{"compound": "trigonal PtSeTe", "space_group": "P3m1, no. 156", "method": "MACE-MPA-0 (machine-learned potential)", "remark": "doubtful: it relaxed to a cell whose proportions differ from the given one's by over 8%", "cell volume per atom [Å3/atom]": 23.9}
{"compound": "monoclinic In6AlGaP8", "space_group": "Pm, no. 6", "method": "GGA-PBEsol", "cell volume per atom [Å3/atom]": 24.1}
{"compound": "hexagonal In (indium)", "space_group": "P63/mmc, no. 194", "method": "GGA-PBE", "cell volume per atom [Å3/atom]": 27.5, "observed": "In (I4/mmm): volume = 26.02 Å³/atom (diffraction)"}
{"compound": "monoclinic GeSb2Se2Te2", "space_group": "Cm, no. 8", "method": "optB88-vdW", "cell volume per atom [Å3/atom]": 30.2}
{"compound": "monoclinic Al8PAs7", "space_group": "Cm, no. 8", "method": "GGA-PBE", "cell volume per atom [Å3/atom]": 23.2}
{"compound": "Fe2P-type Pd2Ge", "method": "GGA-PBEsol", "cell volume per atom [Å3/atom]": 14.7}
{"compound": "pyrite palladium diselenide", "method": "GGA-PBEsol", "cell volume per atom [Å3/atom]": 19.4, "observed": "PdSe2 (Pbca): volume = 21.20 Å³/atom (diffraction)"}
{"compound": "monoclinic Ag2SbPS6", "space_group": "Cm, no. 8", "method": "PET-MAD-S 1.6 (machine-learned potential)", "cell volume per atom [Å3/atom]": 23.7}
{"compound": "rhombohedral NaLiNb2O6", "space_group": "R3, no. 146", "method": "MS2", "cell volume per atom [Å3/atom]": 11.6}
{"compound": "rhombohedral InGaSe2", "space_group": "R3m, no. 160", "method": "LDA", "cell volume per atom [Å3/atom]": 25.4}
{"compound": "zircon thorium germanate", "method": "r2SCAN+D3(BJ)", "cell volume per atom [Å3/atom]": 14.3, "observed": "volume = 14.24 Å³/atom (diffraction)"}
{"compound": "orthorhombic GaAl5P6", "space_group": "Pmm2, no. 25", "method": "GFN1-xTB (tight binding)", "cell volume per atom [Å3/atom]": 21.6}
{"compound": "monoclinic BeCd4Se2Te3", "space_group": "Cm, no. 8", "method": "r²SCAN", "cell volume per atom [Å3/atom]": 29.8}
{"compound": "α-MoSi2", "space_group": "I4/mmm", "method": "PET-OMat-S (machine-learned potential)", "cell volume per atom [Å3/atom]": 13.6, "observed": "volume = 13.42 Å³/atom (diffraction)"}
{"compound": "monoclinic TaW", "space_group": "P2/m, no. 10", "method": "GGA-PBEsol", "cell volume per atom [Å3/atom]": 16.5}
{"compound": "ZnSnO3", "space_group": "C2/m", "method": "LDA", "cell volume per atom [Å3/atom]": 11.9}
{"compound": "monoclinic ScAl3O6", "space_group": "Cm, no. 8", "method": "GGA-PBEsol", "cell volume per atom [Å3/atom]": 9.6}
{"compound": "TaFeP", "space_group": "Pnma", "method": "PET-MAD-S 1.6 (machine-learned potential)", "cell volume per atom [Å3/atom]": 12.5}
{"compound": "rhombohedral MgLi", "space_group": "R-3m, no. 166", "method": "MACE-MPA-0 (machine-learned potential)", "cell volume per atom [Å3/atom]": 20.3}
{"compound": "orthorhombic nickel germanide", "space_group": "Pnma, no. 62", "method": "SevenNet-l3i5 (machine-learned potential)", "cell volume per atom [Å3/atom]": 13.6, "observed": "volume = 13.40 Å³/atom (diffraction)"}
{"compound": "hexagonal HfMg", "space_group": "P-6m2, no. 187", "method": "PET-OMat-S (machine-learned potential)", "cell volume per atom [Å3/atom]": 22.0}
{"compound": "tetragonal Bi2O2Te (bismuth oxytelluride)", "space_group": "I4/mmm, no. 139", "method": "PET-MAD-S 1.6 (machine-learned potential)", "cell volume per atom [Å3/atom]": 20.3}
{"compound": "monoclinic Hg2SnSe4", "space_group": "C2, no. 5", "method": "PET-OMAD-S (machine-learned potential)", "cell volume per atom [Å3/atom]": 27.6, "observed": "Hg2SnSe4 (I-4): volume = 27.55 Å³/atom (diffraction)"}
{"compound": "rhombohedral HgZnTe2", "space_group": "R3m, no. 160", "method": "Stillinger-Weber (force field)", "cell volume per atom [Å3/atom]": 30.9}
{"compound": "GeSiO4", "space_group": "P321", "method": "rigid-ion Morse (force field)", "cell volume per atom [Å3/atom]": 18.2}
{"compound": "TaSe2", "space_group": "P63/mmc", "method": "PBE+D3(BJ)", "cell volume per atom [Å3/atom]": 21.4, "observed": "volume = 21.58 Å³/atom (diffraction)"}
{"compound": "tetragonal HfSn3O8", "space_group": "I-42m, no. 121", "method": "GGA-PBE", "cell volume per atom [Å3/atom]": 11.8}
{"compound": "Ta2MoCN2", "space_group": "Amm2", "method": "GGA-PBE", "cell volume per atom [Å3/atom]": 11.5}
{"compound": "tetragonal AlAsO4 (aluminum arsenate)", "space_group": "I-4, no. 82", "method": "MACE-MPA-0+D3(BJ) (machine-learned potential)", "cell volume per atom [Å3/atom]": 16.6, "observed": "AlAsO4 (P3121): volume = 13.63 Å³/atom (293 K, diffraction)"}
{"compound": "monoclinic In2Al5AsSb6", "space_group": "Cm, no. 8", "method": "r²SCAN", "cell volume per atom [Å3/atom]": 29.9}
{"compound": "trigonal ScCoTeSe", "space_group": "P3m1, no. 156", "method": "LDA", "cell volume per atom [Å3/atom]": 17.8}
{"compound": "cubic Pt (platinum)", "space_group": "Fm-3m, no. 225", "method": "r2SCAN+rVV10", "cell volume per atom [Å3/atom]": 15.1, "observed": "volume = 15.09 Å³/atom (diffraction)"}